Simulation summary

We ran PBEsol, at 300 K with vibrations, on the crystal relaxed again in that on TmZn (space group Pm-3m) and found that its V/N is 20.9 A^3/atom. In the lab, it shows a volume of 21.70 Å³/atom (diffraction). We ran PBE+D3 on rock-salt cerium monosulfide and found that its V/N is 22.2 A^3/atom. When it is measured, the volume is 24.11 Å³/atom (diffraction). When PtTe (space group R-3m) is calculated with vdW-DF-cx, the V/N is 22.7 A^3/atom. Experimentally, it has a volume of 22.65 Å³/atom (diffraction). We ran DFT-PBEsol on BaCuB2O5 (space group C2) and found that its V/N is 13.0 A^3/atom. When it is measured, the volume is 13.04 Å³/atom (diffraction). When HfPtSn (space group F-43m) is calculated with r2SCAN+D3, the V/N is 21.0 A^3/atom. In the lab, it shows a volume of 20.94 Å³/atom (diffraction). When cubic Laves phase ZrCo2 is calculated with revTPSS, the V/N is 13.2 A^3/atom. Experimentally, it has a volume of 13.89 Å³/atom (diffraction). We ran MS2 on tetragonal Nd10OSe14 (space group I41/acd) and found that its V/N is 25.1 A^3/atom. In the lab, it shows a volume of 25.10 Å³/atom (293 K, diffraction). When pyrochlore lanthanum zirconium oxide is calculated with vdW-DF2, the V/N is 15.3 A^3/atom. Measurements on it find a volume of 14.26 Å³/atom (diffraction). We ran DFT (r2SCAN) on cubic sodium monoxide (space group Fm-3m) and found that its V/N is 14.1 A^3/atom. In experiments on Na2O (Fm-3m), the volume is 14.25 Å³/atom (diffraction). When orthorhombic CsTbCdSe3 (space group Cmcm) is calculated with HSEsol, the V/N is 30.9 A^3/atom. Experiment gives CsTbCdSe3 (Cmcm) a volume of 31.23 Å³/atom (153 K, diffraction). When fluorite-type praseodymium dihydride is calculated with BLYP, the V/N is 14.9 A^3/atom. In the lab, it shows a volume of 13.99 Å³/atom (diffraction). We ran DFT-PBE on C15 ZrFe2 (space group Fd-3m) and found that its V/N is 14.5 A^3/atom. In the lab, it shows a volume of 14.83 Å³/atom (diffraction).